Volume, by material and method

Ca2CO4 (Pnma). In the lab it is 9.22 Å³/atom (diffraction). Calculations give 13.3 Å³/atom with a learned potential, on a structure that the potential relaxed and DFT didn't, by a learned potential, on a structure that it relaxed and DFT didn't.

Magnéli phase V6O11. Measurements give 10.00 Å³/atom (diffraction). Calculations give 10.04 Å³/atom with r²SCAN+U+rVV10, 9.96 Å³/atom with DFT-r2SCAN and 10.04 Å³/atom with DFT-HSE06.

C23H19N3S2 (C2). Experiment gives 10.17 Å³/atom (173 K, diffraction). Calculations give 9.76 Å³/atom with r²SCAN+rVV10.

Ba3Ho4O9 (R3). In the lab it is 16.86 Å³/atom (diffraction). Calculations give 16.77 Å³/atom with DFT-r2SCAN, 16.44 Å³/atom with DFT-PBEsol and 16.72 Å³/atom with DFT-HSE06.